Computed values

## rhombohedral In$_7$CCl$_{12}$ [R$\bar{3}$, #148]
DFT (PBE) results
average volume per atom: 27.4 Å3/atom

## orthorhombic PVO$_4$ [Cmcm, #63], FM ordering
DFT (PBEsol) results
average volume per atom: 10.6 Å3/atom
observed: PVO4 (Cmcm): volume = 10.65 Å³/atom (diffraction)

## hexagonal-diamond Ge [P63/mmc], +2.4% biaxial strain in the (0001) plane
Tersoff (force field) results
average volume per atom: 23.5 Å3/atom
observed: unstrained Ge (Fd-3m): volume = 22.63 Å³/atom (298 K, diffraction)

## trigonal GeSiCSn [P3m1, #156], under 2 GPa
rev-vdW-DF2 results
average volume per atom: 17.9 Å3/atom